DFT results

Within DFT-LDA, NaInRuH₆ [P312] is found to have a V/N of 10.8 Å3/atom.
Within PET-OMat-S (machine-learned potential), Ag₂Ga₂SSe₃ [C2] is found to have a V/N of 24.8 Å3/atom.
MoCd₄ [Im-3m] was studied in DFT (PBEsol), where its V/N equals 25.8 Å3/atom.
BaLa₂Ca₃ [P4/mmm] was studied in HSE12s, where its V/N equals 45.8 Å3/atom.
InBi (indium monobismuthide) [F-43m] was studied in DFT (PBEsol), where its V/N equals 38.0 Å3/atom. Experiment gives InBi (P4/nmm) a volume of 29.88 Å³/atom (diffraction).
Cs₃SO₄H [P-43m] was studied in vdW-DF2, where its V/N equals 24.1 Å3/atom.
Within MACE-MPA-0 (machine-learned potential), GaBAs2 [R3m] is found to have a V/N of 18.8 Å3/atom.
Within DFT (PBEsol), La₂Zn₂AsSbO₂ [P4mm] ((001) plane strained biaxially by +0.8%) is found to have a V/N of 19.6 Å3/atom.
Within DFT (PBEsol), HfTiCu₄Al₂ [P-6m2] is found to have a V/N of 14.2 Å3/atom.
Within DFT-LDA, CaMg₅As₄ [P-3m1] ((10-10) plane strained biaxially by -1.5%) is found to have a V/N of 20.9 Å3/atom.
Within HSE06 hybrid DFT, CaAgP [P6₃/mmc] is found to have a V/N of 21.0 Å3/atom. As measured, CaAgP (P-62m) has a volume of 19.93 Å³/atom (diffraction).
Within HISS, Ni₂B (dinickel boride) [I4/mcm] is found to have a V/N of 8.4 Å3/atom. Experimentally, it has a volume of 8.82 Å³/atom (diffraction).
AgAlTe2 [P-4m2] was studied in mBEEF, where its V/N equals 30.4 Å3/atom. When AgAlTe2 (I-42d) is measured, the volume is 29.31 Å³/atom (diffraction).
zinc-blende magnesium selenide [F-43m] ((111) plane strained biaxially by +2.4%) was studied in DFT (PBEsol), where its V/N equals 26.9 Å3/atom.
Within DFT (PBEsol), Sc2Zn3Al [Cm] is found to have a V/N of 17.1 Å3/atom.
Zn₃S₂Se [Cmc2₁] was studied in Stillinger-Weber (force field), where its V/N equals 21.0 Å3/atom.
Within r2SCAN meta-GGA, In2GaP2As [I-4m2] (+3% biaxial strain in the (001) plane) is found to have a V/N of 25.3 Å3/atom.
Ni₃In₂Ag [P6/mmm] was studied in MACE-MPA-0 (machine-learned potential), where its V/N equals 17.3 Å3/atom.
Within MACE-MPA-0+D3(BJ) (machine-learned potential), YOCl (yttrium oxide chloride) [R-3m] is found to have a V/N of 19.8 Å3/atom. Experiment gives YOCl (P4/nmm) a volume of 16.75 Å³/atom (diffraction).
Within rev-vdW-DF2, Zr₂S₂SeTe [P3m1] is found to have a V/N of 25.0 Å3/atom.
Within rVV10, AuTlI₃Br [Cc] is found to have a V/N of 38.2 Å3/atom.
Within r²SCAN+rVV10, AlAsSiSe [P3m1] is found to have a V/N of 24.0 Å3/atom.
Within PET-OMAD-S (machine-learned potential), tetragonal diplatinum silicide ((100) plane strained biaxially by +1.2%) is found to have a V/N of 15.3 Å3/atom. Measurements on unstrained Pt2Si (I4/mmm) find a volume of 15.49 Å³/atom (diffraction).
RbMgAs [P4/nmm] was studied in PBEsol+D3, where its V/N equals 27.4 Å3/atom.
PbGe₂Br₆ [C2/m] was studied in r²SCAN+rVV10, where its V/N equals 31.4 Å3/atom.
Within GFN1-xTB (tight binding), Mo₃S₃Se₂Te [P3m1] (under uniaxial strain of -0.8% in the [1-100] direction) (remark: doubtful: it relaxed to a cell whose proportions differ from the given one's by over 8%) is found to have a V/N of 18.5 Å3/atom.
TaTiMn [Imma] was studied in DFT (PBEsol) (remark: doubtful: it relaxed to a cell whose proportions differ from the given one's by over 8%), where its V/N equals 14.5 Å3/atom.
Within PET-OMAD-S (machine-learned potential), MgCdPt2In2 [P-4m2] (-1% biaxial strain in the (001) plane) is found to have a V/N of 21.0 Å3/atom.
Within WC, ScAlN₂ [P4/mmm] ((001) plane strained biaxially by +1.2%) is found to have a V/N of 10.1 Å3/atom.
La3ZnGa2 [P4/mmm] was studied in HSE06 hybrid DFT, where its V/N equals 27.0 Å3/atom.
Within DFT (PBEsol), B₂NP [R3m] is found to have a V/N of 8.7 Å3/atom.
Mg3ZnCd [Imm2] (at 1 GPa) was studied in rMS-RPBEl, where its V/N equals 20.9 Å3/atom.